Gd-Pt compound GdPt (No. 62) / r2SCAN+rVV10 / volume per atom 22.3 Å³/atom; vs lab value: volume = 22.25 Å³/atom (diffraction)